Simulation summary

| compound | symmetry | case | functional | remark | result | experimental value |
|---|---|---|---|---|---|---|
| AuNiO2 | R-3m | - | PBEsol+DMFT | - | largest screened d-shell local moment in the paramagnetic phase 1.609 μ_B; largest unscreened (instantaneous) d-shell local moment 1.755 μ_B; quasiparticle mass renormalisation 3.624 | - |
| Hf2ZrVN2 | Pm | with the lattice vectors of Hf2TiVN2 | PBEsol+DMFT | - | calculated bandgap 0.00 eV | - |
| SrCaCu2As2 | P-3m1 | - | PET-OMat-S (machine-learned potential) | without LO-TO splitting | highest Γ-point phonon frequency 206 cm-1 | - |
| In7P5As2 | R3m | - | r2SCAN meta-GGA | doubtful | ε(0) 13.6 | - |
| Li3BN2 | P42/mnm | - | SOGGA | without LO-TO splitting | highest Γ-point phonon frequency 1696 cm-1 | - |
| BaMg3S4 | P63/mmc | with the lattice vectors of BaMg3Se4 | DFT (PBEsol) | - | ε(0) 52.4 | - |
| Y2ScIn2 | Immm | - | HSE06 hybrid DFT | - | calculated bandgap 0.00 eV | - |
| CsRb2Ir3S6 | Cm | - | PET-MAD-S 1.6+D3(BJ) (machine-learned potential) | - | volume per atom 21.3 Å3/atom | - |
| zinc-blende beryllium telluride | - | [110] axis strained uniaxially by -2.25% | DFT (PBEsol) | without LO-TO splitting | highest Γ-point phonon frequency 486 cm-1 | BeTe (F-43m): highest zone-centre phonon 461 cm⁻¹ (film, Raman scattering) |
| W3Ag | Cmmm | - | vdW-DF-cx | - | volume per atom 16.1 Å3/atom | - |
| Nb3VGa2C2 | P3m1 | - | DFT (PBEsol) | - | electron-phonon resistivity at 300 K 24.3 μΩ-cm | - |
| Hf2TiSe6 | C2/m | - | rVV10 | without LO-TO splitting | highest Γ-point phonon frequency 246 cm-1 | - |
| Ti3MoN4 | P-6m2 | - | HSE06 hybrid DFT | - | volume per atom 9.6 Å3/atom | - |
| MgSe | P42/mnm | at 3 GPa | HSE06 hybrid DFT | - | unit cell dimension a 6.956 angstrom; cell length c 4.256 angstrom; density ρ 3.331 g/cc; mean NN distance 2.506 angstrom; distance from magnesium to the closest atom in its first coordination shell 2.506 angstrom; distance from Mg to its farthest first-shell neighbor 2.547 angstrom | MgSe (phase not stated) at ambient pressure: density 4.21 g/cm³ |
| CaZr2Ni2 | I4/mmm | - | r2SCAN meta-GGA | - | volume per atom 20.2 Å3/atom | - |
| Ba3Y4O9 | R3 | - | r2SCAN meta-GGA | - | volume per atom 17.1 Å3/atom | - |
| In3AlSb4 | I-42m | - | PET-OMAD-S (machine-learned potential) | - | bulk elastic modulus 43 GPa | - |
| Ga3BP3Sb | Amm2 | - | r²SCAN+D3(BJ) | - | volume per atom 19.5 Å3/atom | - |
| SrSnHgO2Cl2 | Cm | - | DFT (PBEsol) | without LO-TO splitting | highest Γ-point phonon frequency 560 cm-1 | - |
| K2AcLaO4 | P2/m | - | r2SCAN meta-GGA | without LO-TO splitting | highest Γ-point phonon frequency 455 cm-1 | - |
| Sb2Se2Te | R-3m | -2% uniaxial strain along [0001] | HSE06+D3(BJ) | - | calculated smallest valence-to-conduction band gap at the same k-point 0.456 eV | - |
| Li2MgZnH6 | R3 | - | optB88-vdW | - | ΔHf -0.21 eV per atom | - |
| L12 Pt3Sn | - | (111) in-plane biaxial strain of +0.5% | HSE06 hybrid DFT | - | calculated bandgap 0.00 eV | - |
| HfZr2Se3Te3 | P3m1 | P = 1.5 GPa | HSEsol | - | calculated bandgap 0.00 eV | - |